Calculated properties

Formula	Space group	Case	Theory	Remark	V/N [A^3/atom]	observed
tetragonal Co4 Nb1 Ti5	P4/mmm	under 3 GPa	DFT-PBEsol	-	13.2	-
rhombohedral Cd2 S3 Se2 Zn3	R-3m	-	DFT-PBEsol	-	18.4	-
rhombohedral Bi1 Li1 O6 Sc2	R3	R3 site ordering, fraction of unlike pairs = 25%	r2SCAN+D3(BJ)	-	11.8	-
tetragonal Fe1 Mn2 Si1	P4/mmm	-	rMS-RPBEl	-	11.4	-
In3Al3As5Sb	P3m1	-	DFT-r2SCAN	-	26.6	-
rhombohedral C4 Cl3 Co1 O4 Si1	R3	-	HSE06+D3	-	19.9	-
orthorhombic Co1 Ni1 Pt1 Si3	Pmm2	-1% (100) biaxial strain	DFT-PBEsol	-	13.4	-
triclinic S1 Te2 Zn3	P1	-	DFT-HSE06	-	23.2	-
hexagonal Cl2 F1 La1	P63/mmc	-	vdW-DF-C09	doubtful: it relaxed to a cell whose proportions differ from the given one's by over 8%	22.5	-
trigonal ordered In0.5Ga0.5P	P3m1	-	DFT-PBEsol	-	22.7	-
tetragonal C1 Mo2 Pr1 Si2	P4/mmm	-	r2SCAN+rVV10	-	16.1	volume 16.01 Å³/atom (295 K, diffraction)
Ru3NiGa2	P-3m1	-	BEEF-vdW	-	13.5	-
tetragonal Al5 As2 N3	I4/mmm	-	DFT-r2SCAN	-	13.0	-
tetragonal Cu2 S4 Sn1 Zn1	I-4	-	DFT-PBEsol	-	19.4	volume 20.02 Å³/atom (293 K, diffraction)
tetragonal Au1 H6 Li1 Rb2	I4/mmm	uniaxial strain ∥ [100]: +0.5%	DFT-HSE06	-	16.5	-
orthorhombic F5 Ga1 Zn1	Immm	uniaxial strain ∥ [100]: -3%	DFT-HSE06	-	12.5	-
orthorhombic Al1 Co2 Rh2 Ti2 Zn1	Fmm2	-	DFT-r2SCAN	-	13.1	-
monoclinic Cd1 Cu4 S8 Sn2 Zn1	C2	-2% (001) biaxial strain	DFT-PBEsol	-	19.7	-
wurtzite HgS	-	-	BLYP	-	29.1	HgS (F-43m): volume 25.05 Å³/atom (diffraction)
trigonal C1 Sn1	P3m1	-	DFT-PBEsol	-	15.9	-
Pb2RuTaO6	P4/mmm	at 15 GPa	TPSS	-	12.1	-
Ge4SeTe3	Cm	-	DFT-r2SCAN	-	26.9	-
tetragonal Ag2 Al1 Cu1 S4	I-4	-	DFT-r2SCAN	-	20.5	-
triclinic C4H5F3O3	P-1	-	r2SCAN+D4	-	9.6	volume 9.98 Å³/atom (100 K, diffraction)